Calculated properties

| Compound | Symmetry | Method | Result | lab value |
|---|---|---|---|---|
| Ba2Pt4In3Sn | P-4m2 | r²SCAN | DOS at E_F 0.50 per eV per atom | - |
| orthorhombic Er5Si4 | - | r²SCAN | unscreened Drude plasma energy 1.75 eV; lowest of the three principal unscreened plasma energies 1.29 eV; lowest plasmon energy 15.19 eV; solar energy absorption of an opaque layer 52 %; daylight transmittance of a 10 nm film 25 %; hyperbolic bandwidth 0.00 eV | - |
| Cd5ZnO6 | C2/m | r²SCAN | r2SCAN gap without SOC 0.20 eV | Cd5ZnO6 (alloy, Fm-3m): band gap = 1.09 eV (film, ARPES) |
| SrMnCr2O8 | P-3m1 | r2SCAN+U | hole eff. mass (ab plane) 4.8 m0; hole effective mass along the c axis 31 m0 | - |
| BaMg3Pb2 | C2/m | r²SCAN | electron occupation of the 5p subshell per barium atom 6.0; centroid of the occupied Ba 5p PDOS (E_F = 0) -14.45 eV; electron occupation of the 6s subshell per lead atom 1.8; centroid of the occupied Pb 6s PDOS (E_F = 0) -8.92 eV; electron occupation of the 6p subshell per lead atom 4.2; centroid of the occupied Pb 6p PDOS (E_F = 0) -2.16 eV | - |
| CrIr2Zn2 | I4/mmm | r²SCAN | average interband ε₂ between 800 and 2500 nm 23 | - |
| C30H38N6O4 | P-1 | r2SCAN+rVV10 | effective mass of electrons 17.00 m0 | - |
| Gd2ZnO4 | C2/m | r²SCAN | electron occupation of the 5d subshell per gadolinium atom 1.2; occupied Gd 5d band center relative to the valence band maximum -2.42 eV; electron occupation of the 4f subshell per gadolinium atom 7.1; occupied Gd 4f band center relative to the valence band maximum -2.07 eV; electron occupation of the 3d subshell per zinc atom 9.9; occupied Zn 3d band center relative to the valence band maximum -5.09 eV | - |
| HfZrTiNi2Pd2As4 | Pm | r²SCAN | As-4p N(E_F) per eV per As atom 0.062 | - |
| ScV2O6 | Cm | r2SCAN+U | V/N 13.4 Å^3/atom | - |
| Ag2CuTaS4 | Pmn2_1 | r²SCAN | electron occupation of the 4d subshell per silver atom 9.8; occupied Ag 4d band center relative to the valence band maximum -3.44 eV; electron occupation of the 3d subshell per copper atom 9.7; occupied Cu 3d band center relative to the valence band maximum -1.58 eV; electron occupation of the 5d subshell per tantalum atom 3.6; electron occupation of the 3p subshell per sulfur atom 4.7 | - |
| Nb5Mo4Au | P4/mmm | r²SCAN | resistivity × MFP, worst axis 15.1 ×10⁻¹⁶ Ω m² | - |